DFT results

As measured, unstrained Ga2O3 (C2/m) has a band gap of 4.8 eV. According to M11-L, monoclinic gallia (+1% [010] uniaxial strain) has a calculated bandgap energy of 2.66 eV.

According to hybrid DFT (HSE06), NaBa4CuC2O10 (I-42m) (at 3 GPa) has a calculated bandgap energy of 2.83 eV.

At the rMGGAC level, Mg3STe2 (Imm2, orthorhombic) shows a calculated bandgap energy of 3.19 eV.

At the r2SCAN+D3(BJ)-ATM level, AlSc2F9 (P-3m1, trigonal) (under biaxial strain of -0.8% in the (0001) plane) shows a calculated bandgap energy of 7.20 eV.

According to r2SCAN+rVV10, ordered AlSiTe0.25S0.75 (Pm, monoclinic) has a calculated bandgap energy of 1.39 eV.

According to DFT (PBEsol), In3AlV2Hf (Fmm2, orthorhombic) has a calculated bandgap energy of 0.00 eV.

At the HISS+SOC level, Al4NiLaGe2 (R-3m, rhombohedral) ((0001)-plane biaxial strain: +2%, cell clamped out of plane) shows a calculated bandgap energy of 0.00 eV.

According to r2SCAN+D3(BJ)-ATM, TaPdIn (Cmcm) has a calculated bandgap energy of 0.00 eV.

At the HISS+SOC level, ThLaN2I (P2_1/m, monoclinic) (external pressure of 3 GPa) shows a calculated bandgap energy of 3.14 eV.

At the optB86b-vdW+U level, ZnMg5S2Te4 (P3m1, trigonal) shows a calculated bandgap energy of 1.66 eV.

At the DFT (PBEsol) level, ordered Mg0.75Zn0.25O (C2/m, monoclinic) ((100)-plane biaxial strain: +1.5%, cell clamped out of plane) shows a calculated bandgap energy of 2.98 eV.

According to hybrid DFT (HSE06), NiCaC2 (Amm2, orthorhombic) (remark: doubtful) has a calculated bandgap energy of 0.54 eV.

Experiment gives unstrained P (black phosphorus (orthorhombic, layered), Cmce) a band gap of 0.26 eV (77 K, scanning tunnelling spectroscopy). At the OFR2 level, elemental phosphorus (P2/m, monoclinic) (-0.5% [010] uniaxial strain) (remark: doubtful: the gap is so narrow that the bands may be crossed or inverted) shows a calculated bandgap energy of 0.06 eV.

At the hybrid DFT (HSE06) level, ordered In0.2Ga0.4Al0.4N (Cm, monoclinic) shows a calculated bandgap energy of 2.82 eV.

Experiment gives Cd0.6Mg0.4Te (alloy, F-43m) a band gap of 2.35 eV (film, 5 K). According to DFT (PBEsol), Mg2Cd3Te5 (R3m) has a calculated bandgap energy of 1.11 eV.

According to r2SCAN+rVV10, Co2LiP2 (I4/mmm, tetragonal) (keeping the MgCo2P2 lattice) has a calculated bandgap energy of 0.00 eV.

According to hybrid DFT (HSE06), AuCuTlRbI4 (C2, monoclinic) (+0.5% [100] uniaxial strain) has a calculated bandgap energy of 3.71 eV.

At the DFT (r2SCAN) level, GaCo2Mg3 (P4/mmm, tetragonal) (remark: doubtful: it relaxed to a cell whose proportions differ from the given one's by over 8%) shows a calculated bandgap energy of 0.00 eV.

According to optB88-vdW, Mo2Ta (P4/mmm, tetragonal) has a calculated bandgap energy of 0.00 eV.

According to DFT (r2SCAN), AlOs6Si (P4/mmm, tetragonal) (keeping the Ni6AlSi lattice) has a calculated bandgap energy of 0.00 eV.

In experiments on unstrained InSe (P-6m2), the band gap is 1.31 eV (4 K, near-band-edge photoluminescence peak). According to HSE06+D3(BJ), ε-indium(II) selenide (P-6m2, hexagonal) (under biaxial strain of -1.2% in the (0001) plane) has a calculated bandgap energy of 1.41 eV.

Experiment gives In0.25Ga0.75N (alloy, wurtzite, P63mc) a band gap of 2.71 eV (film, spectroscopic ellipsometry). At the GLLB-SC level, ordered In0.25Ga0.75N (Amm2, orthorhombic) (under biaxial strain of -2% in the (001) plane) shows a calculated bandgap energy of 1.70 eV.

Measurements on MgZnO2 (alloy, P63mc) find a band gap of 4.5 eV (film). According to M06-2X, MgZnO2 (P3m1) (+4.5% uniaxial strain along [0001]) has a calculated bandgap energy of 6.65 eV.

At the HSE06+D3(BJ) level, TaSnS2Se2 (P3m1) shows a calculated bandgap energy of 0.00 eV.

In the lab, unstrained Ca2Si (Pnma) shows a band gap of 0.9 eV (298 K). According to hybrid DFT (HSE06), dicalcium silicide (Fm-3m, cubic) (+4.5% [001] uniaxial strain) has a calculated bandgap energy of 0.90 eV.

According to hybrid DFT (HSE06), LiKS (P6_3/mmc, hexagonal) has a calculated bandgap energy of 3.79 eV.

According to DFT (PBEsol), ordered Sn0.125Ge0.125Si0.75 (Pmm2, orthorhombic) has a calculated bandgap energy of 0.15 eV.

According to hybrid DFT (HSE06), TaNb2Mo5 (I4/mmm) (on the lattice of TaW2Mo5) has a calculated bandgap energy of 0.00 eV.

According to DFT (r2SCAN), BiAg2NaBr6 (R3, rhombohedral) has a calculated bandgap energy of 2.69 eV.

At the hybrid DFT (HSE06) level, CoPt4Ni (P4/mmm) shows a calculated bandgap energy of 0.00 eV.

Experiment gives Au2Al (phase not stated) a band gap of 0 eV (metallic, no gap). According to DFT (PBEsol), Au2Al (P21/m) has a calculated bandgap energy of 0.00 eV.

According to DFT (PBEsol), GeCu2O4 (Fddd) (+2% biaxial strain in the (110) plane) (remark: doubtful: it relaxed to a cell whose proportions differ from the given one's by over 8%) has a calculated bandgap energy of 0.00 eV.